Computed values

r²SCAN+D3(BJ) gives CsK2RbAu2P2 (Pm) (-2% biaxial strain in the (001) plane) a theoretical minimum direct band gap of 1.115 eV.
HSE06 gives CdAg₂SnTe₄ (#121) (on the lattice of CuAg2SnTe4) a theoretical minimum direct band gap of 0.734 eV.
HSE06 predicts that wurtzite CdS (P63mc) has a theoretical minimum direct band gap of 2.184 eV. As measured, it has a band gap of 2.58 eV (at 1.3 K).
SCAN predicts that ZrTiO4 (C2) (+3% biaxial strain in the (001) plane, other dimensions held) has a theoretical minimum direct band gap of 3.714 eV. Measurements on unstrained ZrTiO4 (alloy, Pbcn) find a band gap of 3.65 eV (diffuse reflectance at room temperature).
GW (G₀W₀@r²SCAN) predicts that Ba₂GeO₄ (#139) (on the lattice of Ba2SnO4) has a theoretical minimum direct band gap of 4.242 eV.
LDA predicts that CaNiF₆ (#148) (+1.5% uniaxial strain along [1-100]) has a theoretical minimum direct band gap of 1.313 eV.
LDA predicts that Ba₃Sb₂O₈ (#166) (on the lattice of Ba3As2O8) has a theoretical minimum direct band gap of 3.017 eV.
PBEsol predicts that Mg2CdZnS4 (I-42m) has a theoretical minimum direct band gap of 2.276 eV.
LDA gives Cd₄SnS₅ (#44) a theoretical minimum direct band gap of 1.357 eV.
SOGGA predicts that Ba₃MgO₄ (#65) has a theoretical minimum direct band gap of 1.642 eV.
DD-PBE0 predicts that BaCaSbF (P4/nmm) (on the lattice of BaCaAsF) has a theoretical minimum direct band gap of 1.982 eV.
r2SCAN gives Pb4S3Te (C2/m) a theoretical minimum direct band gap of 0.823 eV.
r²SCAN+D3(BJ) predicts that chalcopyrite CuGaSe₂ has a theoretical minimum direct band gap of 0.643 eV. In experiments on it, the band gap is 1.63 eV (chalcopyrite, 298 K, one of two listed values).
HSE06 gives Zn₄SSe₃ (#8) a theoretical minimum direct band gap of 2.505 eV.
DD-PBE0 gives BeO₂ (#205) a theoretical minimum direct band gap of 8.022 eV.
HSE06 predicts that β-Ge₃N₄ (#176) has a theoretical minimum direct band gap of 3.712 eV.
HSE06 predicts that KGaSe2 (C2/c) (+1.6% biaxial strain in the (001) plane) has a theoretical minimum direct band gap of 3.437 eV.
WC predicts that YHfNbO₆ (#163) (on the lattice of LaHfNbO6) has a theoretical minimum direct band gap of 3.518 eV.
HSE06 gives Na₂TaBiO₆ (#146) a theoretical minimum direct band gap of 3.076 eV.
PBE0 gives Ba₂H₃Br (#164) (+1.5% shear strain between [11-20] and [1-100]) a theoretical minimum direct band gap of 4.110 eV.
LAK predicts that AlPbO₃ (#162) has a theoretical minimum direct band gap of 0.609 eV.
LDA gives GeSi₁₁ (#156) a theoretical minimum direct band gap of 0.883 eV.
r²SCAN+rVV10 gives TeAsCl (#186) (+1.2% uniaxial strain along [1-100]) a theoretical minimum direct band gap of 1.353 eV.
HSE06 gives RbClF2 (C2/m) (on the lattice of CsClF2) a theoretical minimum direct band gap of 5.567 eV.
r2SCAN predicts that In2Al3As3P2 (Imm2) has a theoretical minimum direct band gap of 1.592 eV.
LDA predicts that RbH (P63/mmc) (on the lattice of CsH) has a theoretical minimum direct band gap of 2.438 eV. In the lab, unstrained RbH (Fm-3m) shows an optical gap of 4.91 eV (at an unstated temperature, by optical transmission).
WC predicts that MgGeN₂ (#166) (-1% biaxial strain in the (10-10) plane) has a theoretical minimum direct band gap of 2.977 eV. Experimentally, MgGeN2 (Pna21) has a band gap of 4.28 eV (film, optical transmittance).
LDA gives wolframite InTaO₄ (#13) (+1% biaxial strain in the (001) plane) a theoretical minimum direct band gap of 3.701 eV.
r2SCAN gives Cs3RbBr4 (Cmmm) (+2% uniaxial strain along [001]) a theoretical minimum direct band gap of 4.834 eV.
r2SCAN predicts that K2NiF4-type Rb2MgF4 (I4/mmm) (+1% uniaxial strain along [100]) has a theoretical minimum direct band gap of 7.431 eV.
HSE06 predicts that AlBN₂ (#31) (at 8 GPa) has a theoretical minimum direct band gap of 6.132 eV.
evGW0@r²SCAN predicts that ZnTe (#186) (at 2 GPa) has a theoretical minimum direct band gap of 2.761 eV. Experiment gives ZnTe (F-43m) at ambient pressure a band gap of 2.3 eV (bulk).